{"formula": "Ti3WC4", "sg": "R-3m", "case": "under biaxial strain of +0.8% in the (10-10) plane", "xc": "PET-OMAD-S (machine-learned potential)", "volume [Å³/atom]": 10}
{"formula": "hexagonal boron nitride", "case": "under biaxial strain of -3% in the (0001) plane", "xc": "DFT (LDA)", "volume [Å³/atom]": 8, "observed": "unstrained BN (P63/mmc): volume = 9.04 Å³/atom (diffraction)"}
{"formula": "NiPdCoMn", "sg": "Pmm2", "xc": "DFT (LDA)", "volume [Å³/atom]": 12}
{"formula": "SnGeSiS6", "sg": "Cc", "xc": "DFT (LDA)", "volume [Å³/atom]": 22}
{"formula": "Zn2CrTe3", "sg": "Imm2", "case": "3 GPa", "xc": "SevenNet-0 (machine-learned potential)", "volume [Å³/atom]": 28}
{"formula": "Ga5InP6", "sg": "P3m1", "xc": "PET-MAD-S 1.6 (machine-learned potential)", "volume [Å³/atom]": 21}
{"formula": "VTaO5", "sg": "I4mm", "xc": "PET-OMat-S+D3(BJ) (machine-learned potential)", "volume [Å³/atom]": 17, "observed": "VTaO5 (Pnma): volume = 16.19 Å³/atom (diffraction)"}
{"formula": "Sn8S2Se3Te3", "sg": "Pmm2", "case": "-2% biaxial strain in the (010) plane", "xc": "SevenNet-0 (machine-learned potential)", "volume [Å³/atom]": 29}
{"formula": "NbAg", "sg": "Cmmm", "xc": "r2SCAN+rVV10", "volume [Å³/atom]": 17}
{"formula": "Al7PAs6", "sg": "R3m", "case": "under uniaxial strain of +2.4% in the [0001] direction", "xc": "DFT-PBE", "volume [Å³/atom]": 23}
{"formula": "manganese telluride", "sg": "Cmcm", "case": "under biaxial strain of +4.5% in the (001) plane", "xc": "DFT (r2SCAN)", "remark": "doubtful: it relaxed to a cell whose proportions differ from the given one's by over 8%", "volume [Å³/atom]": 26, "observed": "unstrained MnTe (P63/mmc): volume = 25.70 Å³/atom (300 K, diffraction)"}
{"formula": "titanium monosilicide", "sg": "Cmmm", "case": "under uniaxial strain of -1.2% in the [001] direction", "xc": "DFT-PBE", "volume [Å³/atom]": 15}
{"formula": "Sn4Pt", "sg": "Ccce", "case": "under biaxial strain of +1% in the (001) plane", "xc": "DFT (r2SCAN)", "volume [Å³/atom]": 24, "observed": "unstrained Sn4Pt (Ccce): volume = 23.39 Å³/atom (diffraction)"}
{"formula": "ordered Sn0.375Ge0.375Si0.25", "sg": "P3m1", "case": "1.5 GPa", "xc": "PET-OMat-S (machine-learned potential)", "volume [Å³/atom]": 27}
{"formula": "ordered Cd0.5Zn0.5Te", "sg": "P-4m2", "case": "under uniaxial strain of -1.5% in the [100] direction", "xc": "MACE-MPA-0 (machine-learned potential)", "volume [Å³/atom]": 33}
{"formula": "Sc2TaNbO8", "sg": "I-4", "case": "-3% biaxial strain in the (001) plane", "xc": "DFT-PBEsol", "volume [Å³/atom]": 10}
{"formula": "LiAsSe2", "sg": "P4/mmm", "xc": "PBE+D3", "volume [Å³/atom]": 20, "observed": "LiAsSe2 (Cc): volume = 21.74 Å³/atom (100 K, diffraction)"}
{"formula": "MoHfLi2O6", "sg": "C2", "xc": "DFT-PBE", "volume [Å³/atom]": 13}
{"formula": "Al2GaScN4", "sg": "P3m1", "xc": "DFT (r2SCAN)", "volume [Å³/atom]": 12}
{"formula": "iron disilicide", "sg": "P4/mmm", "case": "under uniaxial strain of +0.75% in the [100] direction", "xc": "PET-OMat-S (machine-learned potential)", "volume [Å³/atom]": 13, "observed": "unstrained FeSi2 (P4/mmm): volume = 12.47 Å³/atom (diffraction)"}
{"formula": "GaAl6As6Bi", "sg": "R3m", "xc": "GFN1-xTB (tight binding)", "volume [Å³/atom]": 24}
{"formula": "rhombohedral bismuth", "sg": "R-3m", "xc": "PW91", "volume [Å³/atom]": 37, "observed": "volume = 35.07 Å³/atom (78 K, diffraction)"}
{"formula": "6H-SiC", "sg": "P63mc", "xc": "CHGNet 0.3.0 (machine-learned potential)", "volume [Å³/atom]": 10, "observed": "volume = 10.36 Å³/atom (6-layer polytype, diffraction)"}
{"formula": "ordered Sc0.75In0.25N", "sg": "C2/m", "case": "ordered, space group C2/m, 42% unlike pairs", "xc": "DFT (r2SCAN)", "volume [Å³/atom]": 12}
{"formula": "CaZrMn2Co2", "sg": "Imm2", "case": "+2% biaxial strain in the (001) plane", "xc": "DFT (r2SCAN)", "remark": "doubtful: it relaxed to a cell whose proportions differ from the given one's by over 8%", "volume [Å³/atom]": 17}
{"formula": "MoTe4Br", "sg": "P-1", "case": "4 GPa", "xc": "r2SCAN+D3(BJ)", "volume [Å³/atom]": 27}
{"formula": "ordered MoS0.5Se1.5", "sg": "P-3m1", "case": "under biaxial strain of +1.5% in the (0001) plane", "xc": "SevenNet-l3i5+D3(BJ) (machine-learned potential)", "volume [Å³/atom]": 20}
{"formula": "TiPdSi2", "sg": "Pmn21", "xc": "DFT-PBEsol", "volume [Å³/atom]": 14}
{"formula": "rock-salt tin monophosphide", "case": "under uniaxial strain of +3% in the [001] direction", "xc": "PBE+D3(BJ)", "volume [Å³/atom]": 22}
{"formula": "In3LuO6", "sg": "Cm", "xc": "MACE-MPA-0 (machine-learned potential)", "volume [Å³/atom]": 14}
{"formula": "Co2CdSiO6", "sg": "P-3m1", "xc": "DFT-PBEsol", "volume [Å³/atom]": 10}
{"formula": "B2 cobalt aluminide", "sg": "Pm-3m", "case": "under biaxial strain of -2% in the (001) plane", "xc": "PET-OMat-S (machine-learned potential)", "volume [Å³/atom]": 11}